First-principles data

With r²SCAN, we obtain for a (0001) slab of nickel oxide Ni2O3 in R-3c (4.4 Å thin film) an ionization potential of 5.65 eV.

With PBE, we obtain for a (11-20)-oriented PbSiGe2 surface in P3m1 (8.3 Å thin film) an ionization potential of 4.50 eV.

With HSE06@PBE, we obtain for a 2D sheet of 1T-HfSe2 (1L) an ionization potential of 5.91 eV.

Calculations on a film, in (11-20) orientation, of ordered Cd0.25Zn0.75S (~8 Å thick, indexed on the ordered crystal's axes, outermost S replaced by O) with HSE06@PBE yield an ionization potential of 6.85 eV.

With LAK, we obtain for a 2D sheet of tungstenite (WS2) in P63/mmc (1L) an ionization potential of 5.92 eV. Experiment gives WS2 (R3m) an ionisation energy of 5.74 eV (film, 1 layer).

Calculations on a (11-20) slab of lanthanum yttrium oxide LaYO3 in P3m1 (7.6 Å thin film) with PBEsol yield an ionization potential of 4.23 eV.

Calculations on a (100)-oriented ordered Cd0.5Hg0.5S surface in Pmn21 (4.2 Å thin film) with r²SCAN yield an ionization potential of 6.14 eV.

Calculations on a (11-20)-oriented HgGeNAs surface in P3m1 (5.8 Å thin film) with PBEsol+D3(BJ) yield an ionization potential of 4.83 eV.